First-principles data

ordered Cd$_{0.2}$Zn$_{0.8}$Te (space group R3m, rhombohedral) was studied in DFT (PBEsol) (remark: without LO-TO splitting), where its highest-frequency Γ mode without LO–TO splitting equals 196 cm⁻¹.

RbNaMgO2 (space group C2/c) (at 5 GPa) was studied in r2SCAN meta-GGA (remark: without LO-TO splitting), where its highest-frequency Γ mode without LO–TO splitting equals 630 cm⁻¹.

Within MACE-MPA-0 (machine-learned potential), LiNbO3-type MgTiO$_3$ (space group R3c, rhombohedral) (remark: without LO-TO splitting) is found to have a highest-frequency Γ mode without LO–TO splitting of 787 cm⁻¹. In the lab, MgTiO3 (R-3) shows a highest zone-centre phonon of 714 cm⁻¹ (powder, 293 K, Raman spectroscopy).

Within r2SCAN meta-GGA, AuCuInGaTe4 (space group I-4) (remark: without LO-TO splitting) is found to have a highest-frequency Γ mode without LO–TO splitting of 199 cm⁻¹.

TlBiSe$_2$ (space group R3m, rhombohedral) was studied in optB88-vdW (remark: without LO-TO splitting), where its highest-frequency Γ mode without LO–TO splitting equals 146 cm⁻¹.

Within DFT (PBEsol), GaAl$_2$As$_2$Sb (space group Imm2, orthorhombic) (biaxially strained by +1.2% in the (010) plane) (remark: without LO-TO splitting) is found to have a highest-frequency Γ mode without LO–TO splitting of 341 cm⁻¹.

Within r2SCAN meta-GGA, InVO$_2$ (space group R$\bar{3}$m, rhombohedral) (under +1.5% shear between [0001] and [1$\bar{1}$00]) (remark: without LO-TO splitting) is found to have a highest-frequency Γ mode without LO–TO splitting of 501 cm⁻¹.

Within r2SCAN meta-GGA, Rh$_3$Cd$_2$Sb (space group P$\bar{3}$m1, trigonal) (remark: without LO-TO splitting) is found to have a highest-frequency Γ mode without LO–TO splitting of 195 cm⁻¹.

Within PET-OMat-S (machine-learned potential), MnFeIn$_2$ (space group Fm$\bar{3}$m, cubic) (remark: without LO-TO splitting) is found to have a highest-frequency Γ mode without LO–TO splitting of 191 cm⁻¹.

Within HSE06 hybrid DFT, LaMgPtGe2 (space group I-4m2) (remark: without LO-TO splitting) is found to have a highest-frequency Γ mode without LO–TO splitting of 305 cm⁻¹.

Within DFT (PBEsol), white tin (Sn) (uniaxial strain ε = +1.5% along [100]) (remark: without LO-TO splitting) is found to have a highest-frequency Γ mode without LO–TO splitting of 134 cm⁻¹. When unstrained Sn (beta-Sn, body-centred tetragonal, I41/amd) is measured, the highest zone-centre phonon is 125.1 cm⁻¹ (300 K, Raman scattering).

Within r2SCAN meta-GGA, Tl$_3$TeBr (space group C2/m, monoclinic) (biaxially strained by -1.5% in the (100) plane) (remark: without LO-TO splitting) is found to have a highest-frequency Γ mode without LO–TO splitting of 105 cm⁻¹.